C8H10N2OS (P-1): theory against experiment

### Volume
| source | value | notes |
|---|---|---|
| r2SCAN+rVV10 | 9.53 Å³/atom | calculated |
| lab | 9.93 Å³/atom | 100 K, diffraction |